{"formula": "monoclinic Cu2ZnGeTe2S2", "sg": "C2, no. 5", "xc": "r2SCAN", "minimum site-exchange energy of two unlike atoms [eV]": 0.15}
{"formula": "monoclinic Ca5Au2", "sg": "C2/c, no. 15", "xc": "r2SCAN", "average volume per atom [Å³/atom]": 31.7, "expt.": "volume = 31.50 Å³/atom (diffraction)"}
{"formula": "trigonal U2C2Se", "sg": "P-3m1, no. 164", "xc": "r2SCAN+rVV10", "calculated band gap [eV]": 0.00}
{"formula": "tetragonal Cs3Sr2Br7", "sg": "I4/mmm, no. 139", "xc": "HSE06", "calculated band gap [eV]": 5.35}
{"formula": "monoclinic La2WN3", "sg": "C2/m, no. 12", "xc": "r2SCAN", "ΔHf [eV atom⁻¹]": -1.30}
{"formula": "triclinic Ca7Ni12VO32", "sg": "P1, no. 1", "xc": "r2SCAN+U", "remark": "the magnetic order is undecided", "net spin moment [Bohr magnetons per atom]": 0.06}
{"formula": "monoclinic Ga2GeI8", "sg": "C2/m, no. 12", "xc": "HSE06", "calculated band gap [eV]": 2.74}
{"formula": "tetragonal CuCdF4", "sg": "I4/mcm, no. 140", "xc": "r2SCAN+rVV10", "volumetric mass density [g/cm³]": 5.80, "energy above the convex hull of competing phases [meV/atom]": -12, "cohesive energy [eV atom⁻¹]": 3.68}
{"formula": "α-hafnium oxide phosphate", "sg": "C2/m, no. 12", "xc": "HSE06", "calculated smallest valence-to-conduction band separation at the same k-point [eV]": 6.97, "calculated Eg (with SOC) [eV]": 6.76}
{"formula": "Ti47MnIn16", "sg": "Cm", "xc": "r2SCAN", "ΔHf [eV atom⁻¹]": -0.19}
{"formula": "BaCu2As2", "sg": "I4/mmm", "xc": "r2SCAN", "net spin moment [Bohr magnetons per atom]": 0.00}
{"formula": "rhombohedral GeSiTe3", "sg": "R-3, no. 148", "xc": "r2SCAN+rVV10", "ΔHf [eV atom⁻¹]": -0.07}